Simulation summary

We ran LDA on ilmenite-type MgSnO₃ and found that its direction-averaged hole mass mh (harmonic mean) is 1.808 mₑ.
We ran HSE06@PBE on a sheet of BiSbS3 and found that its IP is 6.21 eV.
When SrLaFeTiO₆ [F4̄3m] (+0.75% strain applied along the [111] axis) is calculated with CHGNet 0.3.0 (machine-learned potential), the volume is 12.4 Å3/atom.
We ran PBEsol on Ag₂P₂S₃Te₃ [Cm] and found that its calculated smallest direct gap is 0.170 eV.
We ran PBE on a sheet of HfNbS₄ (hafnium niobium sulfide) and found that its near-Fermi-level density of states (DOS, window half-width ≈ 0.2 eV) is 0.380 states/eV per atom.
When Li4PCl [R-3m] (-1% biaxial strain in the (0001) plane) is calculated with PBEsol, the a is 4.164 Å, the unit-cell parameter c is 21.25 Å, the volumetric mass density is 1.470 g/cm³, the average nearest-neighbor distance is 2.436 Å, the minimum distance from P to its nearest neighbors is 2.349 Å and the d_max from P to its first coordination shell is 2.443 Å.
We ran vdW-DF-cx on NbFeB (niobium iron boride) [P6̄2m] and found that its near-Fermi-level density of states (DOS, window half-width ≈ 0.2 eV) is 0.686 states/eV per atom and its electron spin polarization in an energy window around EF is -0.64 %.
We ran MACE-MPA-0 (machine-learned potential) on TaNbN₂ (tantalum niobium nitride) [Pc] and found that its lowest optical phonon frequency at Γ (imaginary shown as negative) is 117.6 cm^-1.
In the lab, unstrained MnNiO3 (R-3) shows a saturation moment per atom of 0.088 μB (298 K, room temperature, not ground state). We ran r2SCAN on ilmenite-type MnNiO3 [R-3] (+4.5% uniaxial strain along [1-100], other dimensions held) (remark: not the ground state) and found that its magnetization M is 1.00 Bohr magnetons per atom.
We ran rev-vdW-DF2 on PbZrNAs [P3m1] (at 2 gigapascals) and found that its volume is 21.7 Å3/atom.
We ran rev-vdW-DF2 on Cu₂WS₂Se₂ [P2] (+4.5% strain applied along the [010] axis) (remark: doubtful) and found that its mean strain normal to the load axis is -0.685 %.
When LiSnO₃ (lithium tin oxide) [P4mm] is calculated with SevenNet-0 (machine-learned potential), the lowest optical phonon frequency at Γ (imaginary shown as negative) is 95.26 cm^-1.
As measured, BiSBr (Pnma) has a formation enthalpy of -168.2 kJ/mol, or -0.5811 eV/atom (powder, 298 K, decomposition pressure measurements). When BiSBr [Pmmn] is calculated with rev-vdW-DF2, the enthalpy of formation is -0.69 eV/atom.
When a sheet of HfZrS3Se is calculated with SevenNet-0 (machine-learned potential), the enthalpy of formation is -1.49 eV/atom.
We ran PBEsol on a sheet of Hf₂TeSeS₂ (+1.5% in-plane biaxial strain) and found that its direction-averaged hole mass mh (harmonic mean) is 0.204 mₑ, its total energy per atom referenced to zero strain is 4.094 meV atom⁻¹ and its average in-plane stress σ2D (+ tensile, − compressive) is 1.194 N/m.
We ran PBEsol on a sheet of ZrAsBr (+4% biaxial strain in its plane) (remark: doubtful) and found that its EA is 4.57 eV.
We ran vdW-DF-cx on MgZnO₂ (magnesium zinc oxide) [P3m1] (at 6 gigapascals) and found that its volume is 11.6 Å3/atom.
We ran WC on the Ta-Au-Mg compound Ta₂AuMg [Pmmm] (lattice parameters set to Ta₂AuAg values) and found that its near-Fermi-level density of states (DOS, window half-width ≈ 0.2 eV) is 0.815 states/eV per atom and its average electron speed at the Fermi level is 3.590 10⁵ m/s.
When Rb2CsScF6 [I4/m] (+1.2% biaxial strain in the (110) plane) is calculated with PBEsol (remark: doubtful), the direction-averaged hole mass mh (harmonic mean) is 3.467 mₑ.
Measurements on MgPbF6 (R-3) at ambient pressure find a volume of 13.88 Å³/atom (diffraction). When MgPbF₆ (magnesium lead fluoride) [P4/mmm] (at 6 gigapascals) is calculated with r2SCAN, the volume is 16.4 Å3/atom.
When Sr3Mo2O9 [R-3c] (at 1.5 GPa) is calculated with LDA, the a is 9.527 Å, the unit-cell parameter c is 13.12 Å, the volumetric mass density is 5.784 g/cm³, the average nearest-neighbor distance is 2.026 Å, the minimum distance from Mo to its nearest neighbors is 1.789 Å and the d_max from Mo to its first coordination shell is 1.789 Å.
We ran PBEsol on CdMnTe₂ (cadmium manganese telluride) [Cm] (under biaxial strain of +1.5% in the (001) plane, other dimensions fixed) and found that its average nearest-neighbor distance is 2.729 Å, its minimum distance from Cd to its nearest neighbors is 2.815 Å and its d_max from Cd to its first coordination shell is 2.835 Å.
When a sheet of Zr₂S₃Se is calculated with r2SCAN, the calculated smallest direct gap is 1.197 eV.
We ran BLYP on InAlN2 [R3m] and found that its volume is 13.6 Å3/atom.
We ran PBE+U on BaFeF5 [P212121] and found that its enthalpy of formation is -3.37 eV/atom.
When RuCoSi₄ (ruthenium cobalt silicide) [P4/mmm] (at 8 gigapascals) is calculated with PBE, the change in cell volume is -4.145 %.
When the Ta-Mo compound TaMo₂ [I4/mmm] is calculated with rSCAN, the near-Fermi-level density of states (DOS, window half-width ≈ 0.2 eV) is 0.405 states/eV per atom and the average electron speed at the Fermi level is 8.143 10⁵ m/s.
When LiLa₂FeO₆ (lithium lanthanum iron oxide) [R3̄] ((0001) plane strained biaxially by +1.2%) is calculated with r2SCAN, the strain along the (0001) plane normal is -0.733 %.
When CuF (copper fluoride) [P6₃mc] is calculated with r2SCAN, the volumetric mass density is 6.045 g/cm³, the average nearest-neighbor distance is 1.910 Å, the a is 2.788 Å, the unit-cell parameter c is 6.737 Å and the minimum Cu–neighbor distance d_min is 1.910 Å.
When HgBe₃S₄ (mercury beryllium sulfide) [Pm] (at 4.5 gigapascals) is calculated with PBEsol (remark: without LO-TO splitting), the highest optical phonon frequency at Γ is 640 cm^-1.
We ran PBEsol on Ta₃W₃N₄ (tantalum tungsten nitride) [P4mm] (-0.5% strain applied along the [110] axis) and found that its volume is 11.5 Å3/atom.
When NaBiPb₂O₆ (sodium bismuth lead oxide) [P4mm] is calculated with PBE, the enthalpy of formation is -0.99 eV/atom.